DFT results

Compound & Space group & System & Functional & Remark & Result & experimental value \\
\hline
cubic AlCdLaY & F$\bar{4}$3m & - & SCAN & doubtful: it includes the strain energy of another functional's geometry & E$_f$ -0.4 eV per atom & - \\
3R-MoS$_2$ & R3m & uniaxial [1$\bar{1}$00] strain of -1% & LDA & - & cell volume per atom 17 Å³ per atom & unstrained MoS2 (R3m): volume 17.73 Å³/atom (diffraction) \\
Si-III & - & - & spline MEAM (force field) & - & cell volume per atom 17 Å³ per atom & volume 18.26 Å³/atom (diffraction) \\
tetragonal Ag$_5$Cu$_4$ & I4/mmm & - & r2SCAN & - & near-Fermi-level density of states (DOS, window half-width ≈ 0.2 eV) 0.272 states/eV per atom & - \\
NbNi4 & I4/m & - & PBEsol & - & ρλ figure of merit for basal-plane transport 12.23 10⁻¹⁶ Ω m²; bulk resistivity × MFP, c direction 11.89 10⁻¹⁶ Ω m²; Poisson's ratio (Hill) 0.342; isotropic aggregate V$_P$ 6.027 km s⁻¹; transverse acoustic velocity v$_T$ in polycrystalline form 2.953 km s⁻¹; Debye characteristic temperature from elastic data 435.9 K & - \\
hexagonal BiInO$_2$ & P6$_3$/mmc & under biaxial strain of -2.4% in the (11$\bar{2}$0) plane & LDA (VWN) & - & calculated energy band gap 0.0 eV & - \\
cubic GeIrMo & F$\bar{4}$3m & - & HSE06 & - & C44 79.61 GPa; Poisson's ratio (Hill) 0.367; isotropic aggregate V$_P$ 5.208 km s⁻¹; transverse acoustic velocity v$_T$ in polycrystalline form 2.390 km s⁻¹; Debye characteristic temperature from elastic data 312.4 K & - \\
AlGeTe3 & P-31m & - & LDA & - & lowest Γ-point phonon frequency excluding acoustic modes (imaginary reported as negative) 51.77 cm-1 & - \\
diamond (C) & - & [001]–[110] shear strain: +1.12% & GFN1-xTB (tight binding) & without LO-TO splitting & highest phonon wavenumber at q = 0 (without LO–TO splitting) 1331 cm-1 & unstrained C (diamond, Fd-3m): highest zone-centre phonon 1332 cm⁻¹ (single crystal, Raman) \\
orthorhombic AgAlSeTe & I2$_1$2$_1$2$_1$ & - & PBEsol & without LO-TO splitting & highest phonon wavenumber at q = 0 (without LO–TO splitting) 338 cm-1 & - \\
tetragonal CuLa$_2$Sr & P4mm & - & PBEsol & - & E$_f$ 0.0 eV per atom & - \\
Na2SnF6 & P-31m & - & SCAN0 & - & calculated energy band gap 9.0 eV & - \\
trigonal BaBr$_6$Cs$_2$Mn & P$\bar{3}$m1 & - & r2SCAN+rVV10 & - & largest local spin magnetic moment μ$_{spin}$ 4.613 μ_B & - \\
orthorhombic CuNiTi & Cmcm & - & BEEF-vdW & - & near-Fermi-level density of states (DOS, window half-width ≈ 0.2 eV) 1.038 states/eV per atom & - \\
Hf2AlB6 & P6/mmm & - & PBEsol & - & ρ(300 K) 8 μΩ-cm & - \\
Al6MoWCo4 & I4/mmm & - & BEEF-vdW & - & near-Fermi-level density of states (DOS, window half-width ≈ 0.4 eV) 0.620 states/eV per atom; spin polarisation in the vicinity of the Fermi level 9.05 %; largest local spin magnetic moment μ$_{spin}$ 0.286 μ_B & - \\